Within r²SCAN, orthorhombic RuNbO4 (ruthenium niobium oxide) (space group Cmmm, No. 65) is found to have a near-Fermi-level density of states (DOS, window half-width ≈ 0.2 eV) of 0.376 states/eV per atom, a spin polarization ratio near the Fermi energy of -68.85 % and a largest local magnetic moment (spin contribution) of 1.015 Bohr magnetons.

Within GFN1-xTB (tight binding), orthorhombic Ga4PAs3 (space group Pmm2, No. 25) is found to have an isotropic shear modulus μ (Hill approximation) of 29.53 GPa, a Hill-averaged Young's modulus of 76.10 GPa, a Poisson's ratio (Hill) of 0.288, an empirically estimated Vickers hardness of 4.459 GPa, a polycrystalline longitudinal elastic wave velocity v_l of 4.601 km s⁻¹ and a polycrystalline shear wave velocity of 2.508 km s⁻¹.

Within PBE+U, orthorhombic NaCr3F10 (sodium chromium fluoride) (space group Fdd2, No. 43) is found to have a calculated band gap on the k-point mesh, which may exceed the true gap (0 if below 0.1 eV) of 2.95 eV.

Within GGA-PBE, trigonal HfSiC2 (space group P3m1, No. 156) is found to have a theoretical density of 7.216 g cm⁻³, an average nearest-neighbour interatomic distance of 1.992 Å, a unit cell dimension a of 3.318 Å, a c lattice constant of 11.13 Å and an average Hf-site bond length (4 nearest neighbors) of 2.130 Å.

Within SCAN, tetragonal perovskite TiPbO3 (remark: doubtful: it relaxed to a cell whose proportions differ from the given one's by over 8%) is found to have a frequency of the lowest Γ-point optical mode (negative values denote imaginary frequencies) of 93.75 cm⁻¹.

monoclinic GaAlAs2 (gallium aluminum arsenide) (space group Cm, No. 8) ((100) in-plane biaxial strain of +1.6%) was studied in HSE06@PBE, where its calculated bandgap energy equals 1.44 eV.

rhombohedral CdHgZn3S5 (cadmium mercury zinc sulfide) (space group R3m, No. 160) ((0001) in-plane biaxial strain of +0.8%) was studied in GGA-PBEsol, where its conduction-band effective mass equals 0.11 m_0.

monoclinic In4BAs2Sb3 (space group Cm, No. 8) was studied in PET-OMat-S+D3(BJ) (machine-learned potential), where its isotropic shear modulus μ (Hill approximation) equals 25.19 GPa, its Hill-averaged Young's modulus equals 65.35 GPa, its Poisson's ratio (Hill) equals 0.297, its empirically estimated Vickers hardness equals 3.804 GPa, its polycrystalline longitudinal elastic wave velocity v_l equals 3.893 km s⁻¹ and its polycrystalline shear wave velocity equals 2.091 km s⁻¹.

Within PBE+D3(BJ), monoclinic Mo4S5Te3 (space group Pm, No. 6) is found to have an average volume per atom of 19.8 Å3/atom.

Within GGA-PBEsol, Pt3Ni3Ge2Si (space group Pm) (-4.5% biaxial strain in the (001) plane) is found to have a unit cell dimension a of 5.959 Å, a unit-cell parameter b of 3.317 Å, a c lattice constant of 6.527 Å, a theoretical density of 13.43 g cm⁻³, an average nearest-neighbour interatomic distance of 2.324 Å and a shortest Ge nearest-neighbour distance of 2.264 Å.

Within GGA-PBEsol, Ag (remark: doubtful) is found to have an elastic constant C11 of 143.8 GPa, a Poisson's ratio (Hill) of 0.367 and a polycrystalline longitudinal elastic wave velocity v_l of 3.922 km s⁻¹. Experimentally, it has a C11 of 130.5 GPa (A1, single crystal, 77 K, adiabatic), a Poisson's ratio of 0.37 (polycrystal, 295 K) and a longitudinal speed of sound of 3.65 km/s (isotropic).

Within GGA-PBEsol, CuCo2MnGe2 (space group P-3m1) (+6.75% shear strain between [1-100] and [0001]) is found to have a total magnetic moment per atom of 0.59 Bohr magnetons per atom.